MgB2GeN4 (space group I-42m), [100] axis strained uniaxially by +2.4%
functional: HSE06
theoretical min. direct gap: 4.343 eV

hexagonal Y2O3 (space group P-3m1), [1-100] axis strained uniaxially by +2.25%
functional: M06-SX
theoretical min. direct gap: 6.302 eV
observed: unstrained Y2O3 (Ia-3): band gap = 5.7 eV

CaF2 (space group P42/mnm)
functional: RS-DDH
theoretical min. direct gap: 11.88 eV
observed: CaF2 (Fm-3m): smallest direct gap = 12.1 eV (far-UV reflectance)

Hf2Pt2GeSn (space group R3m)
functional: WC
theoretical min. direct gap: 1.300 eV

TaIrSn (space group F-43m)
functional: HSE06
theoretical min. direct gap: 2.353 eV
reciprocal of the direction-averaged inverse hole effective mass: 0.644 m0
G_VRH: 89.71 GPa
aggregate Young's modulus Y (VRH): 234.8 GPa
C11: 312.3 GPa
C12: 150.3 GPa
observed: smallest direct gap = 2.4 eV (powder, diffuse reflectance)

Ag2SiSTe2 (space group Cmc2_1)
functional: PBEsol
theoretical min. direct gap: 0.734 eV

BeZn2S2Se (space group P3m1)
functional: GW (G₀W₀@HSE06)
theoretical min. direct gap: 3.734 eV

Sr2Sc2O5 (space group C2/m)
functional: B1WC
theoretical min. direct gap: 5.109 eV